DFT results

compound	symmetry	system	functional	result	expt.
KYO2	R-3m	on the lattice of KLaO2	LDA	elastic stiffness coefficient c33 85.11 GPa; elastic stiffness coefficient c44 27.63 GPa; VRH Poisson's ratio 0.163; longitudinal sound velocity v_l (polycrystalline) 5.102 km s⁻¹; polycrystalline shear wave velocity 3.237 km s⁻¹; θ_D from elastic constants 407.9 K	-
HgMgSe2	P-4m2, tetragonal	at the lattice parameters of MgCdSe2	GGA-PBEsol	elastic stiffness coefficient c33 59.82 GPa; elastic stiffness coefficient c44 20.25 GPa; VRH Poisson's ratio 0.378; longitudinal sound velocity v_l (polycrystalline) 3.475 km s⁻¹; polycrystalline shear wave velocity 1.541 km s⁻¹; θ_D from elastic constants 172.3 K	-
GeSi3	P-4m2, tetragonal	-	GGA-PBEsol	elastic stiffness coefficient c33 145.9 GPa; elastic stiffness coefficient c44 71.53 GPa; VRH Poisson's ratio 0.224; calculated Vickers hardness (empirical relation) 8.945 GPa; longitudinal sound velocity v_l (polycrystalline) 7.264 km s⁻¹; polycrystalline shear wave velocity 4.333 km s⁻¹	-
C2NbTa	P4/nmm, tetragonal	-	GGA-PBEsol	elastic stiffness coefficient c33 742.9 GPa; elastic stiffness coefficient c44 175.6 GPa; VRH Poisson's ratio 0.231; longitudinal sound velocity v_l (polycrystalline) 7.440 km s⁻¹; polycrystalline shear wave velocity 4.399 km s⁻¹; θ_D from elastic constants 652.9 K	-
InBN2	P-4m2	-0.5% biaxial strain in the (001) plane	GGA-PBEsol	elastic stiffness coefficient c33 442.0 GPa; elastic stiffness coefficient c44 119.4 GPa; total energy per atom referenced to zero strain 0.654 meV/atom; average in-plane normal stress (+ tensile, − compressive) -1.859 GPa; VRH Poisson's ratio 0.281; longitudinal sound velocity v_l (polycrystalline) 7.638 km s⁻¹	-
wurtzite CSi	-	+3% biaxial strain parallel to (0001)	GGA-PBEsol	elastic stiffness coefficient c33 489.2 GPa; elastic stiffness coefficient c44 148.6 GPa; total energy per atom referenced to zero strain 32.35 meV/atom; average in-plane normal stress (+ tensile, − compressive) 15.94 GPa; VRH Poisson's ratio 0.131; longitudinal sound velocity v_l (polycrystalline) 11.59 km s⁻¹	unstrained CSi (phase not stated): Poisson's ratio 0.19 (ceramic, sintered), longitudinal speed of sound 12099 m/s (ceramic)
CCdS3	R-3c, rhombohedral	-	GGA-PBE	elastic stiffness coefficient c33 48.86 GPa; elastic stiffness coefficient c44 11.82 GPa; VRH Poisson's ratio 0.347; longitudinal sound velocity v_l (polycrystalline) 4.377 km s⁻¹; polycrystalline shear wave velocity 2.119 km s⁻¹; θ_D from elastic constants 257.4 K	-
wurtzite CdSe	-	-	GGA-PBE	elastic stiffness coefficient c33 73.65 GPa; elastic stiffness coefficient c44 12.60 GPa; VRH Poisson's ratio 0.353; longitudinal sound velocity v_l (polycrystalline) 3.474 km s⁻¹; polycrystalline shear wave velocity 1.656 km s⁻¹; θ_D from elastic constants 178.8 K	C33 84.3 GPa, C44 13.4 GPa (hexagonal, single crystal, 298 K), Poisson's ratio 0.37, longitudinal speed of sound 3.86 km/s (300 K), transverse speed of sound 1.59 km/s, Debye temperature 181 K
B8Hf3Sc	P6/mmm, hexagonal	-	GGA-PBEsol	elastic stiffness coefficient c33 469.8 GPa; elastic stiffness coefficient c44 266.4 GPa; highest zone-center phonon frequency of the computed cell 836.2 cm⁻¹; excess enthalpy over a mechanical mixture of P6/mmm HfB2 and P6/mmm ScB2 -18.07 meV/atom; VRH Poisson's ratio 0.121; longitudinal sound velocity v_l (polycrystalline) 7.879 km s⁻¹	-
AlInO3	R3m, rhombohedral	-2.4% biaxial strain parallel to (0001)	GGA-PBEsol	elastic stiffness coefficient c33 353.0 GPa; elastic stiffness coefficient c44 105.3 GPa; total energy per atom referenced to zero strain 15.61 meV/atom; average in-plane normal stress (+ tensile, − compressive) -9.629 GPa; VRH Poisson's ratio 0.318; longitudinal sound velocity v_l (polycrystalline) 7.604 km s⁻¹	-
Cu6PtRh	P-6m2, hexagonal	-	GGA-PBEsol	elastic stiffness coefficient c33 317.2 GPa; elastic stiffness coefficient c44 42.72 GPa; VRH Poisson's ratio 0.389; longitudinal sound velocity v_l (polycrystalline) 4.712 km s⁻¹; polycrystalline shear wave velocity 2.011 km s⁻¹; θ_D from elastic constants 294.3 K	-
TiMoN	I-4m2	-	GGA-PBEsol	elastic stiffness coefficient c33 288.4 GPa; elastic stiffness coefficient c44 105.7 GPa; VRH Poisson's ratio 0.283; longitudinal sound velocity v_l (polycrystalline) 7.308 km s⁻¹; polycrystalline shear wave velocity 4.020 km s⁻¹; θ_D from elastic constants 587.7 K	-
scheelite-type INaO4	I41/a, tetragonal	-	GGA-PBEsol	elastic stiffness coefficient c33 51.33 GPa; elastic stiffness coefficient c44 14.31 GPa; VRH Poisson's ratio 0.280; longitudinal sound velocity v_l (polycrystalline) 3.530 km s⁻¹; polycrystalline shear wave velocity 1.951 km s⁻¹; θ_D from elastic constants 268.9 K	-
CaMgO6Si2	R-3, rhombohedral	-	GGA-PBEsol	elastic stiffness coefficient c33 217.5 GPa; elastic stiffness coefficient c44 36.19 GPa; VRH Poisson's ratio 0.256; longitudinal sound velocity v_l (polycrystalline) 8.586 km s⁻¹; polycrystalline shear wave velocity 4.920 km s⁻¹; θ_D from elastic constants 727.2 K	CaMgO6Si2 (C2/c): Debye temperature 662 K (298 K, from elastic constants); CaMgO6Si2 (clinopyroxene, C2/c): longitudinal speed of sound 8.06 km/s (polycrystal); CaMgO6Si2 (diopside, C2/c): Poisson's ratio 0.252 (single crystal, 298 K, Hill average from single-crystal elastic constants, Brillouin scattering), transverse speed of sound 4.44 km/s
AgGaTe2	I-42d, tetragonal	-	GGA-PBEsol	elastic stiffness coefficient c33 62.12 GPa; elastic stiffness coefficient c44 24.34 GPa; VRH Poisson's ratio 0.336; longitudinal sound velocity v_l (polycrystalline) 3.490 km s⁻¹; polycrystalline shear wave velocity 1.736 km s⁻¹; θ_D from elastic constants 187.0 K	longitudinal speed of sound 2.99 km/s, Debye temperature 182 K (calorimetric, low-temperature heat capacity)
Nb2W3	I4/mmm, tetragonal	-	GGA-PBEsol	elastic stiffness coefficient c33 425.3 GPa; elastic stiffness coefficient c44 94.03 GPa; direction-averaged Drude plasma frequency 7.306 eV; ab-plane unscreened plasma frequency 7.561 eV; free-carrier plasma energy in the c direction 6.768 eV; direction-averaged ρλ 7.964 10⁻¹⁶ Ω m²	-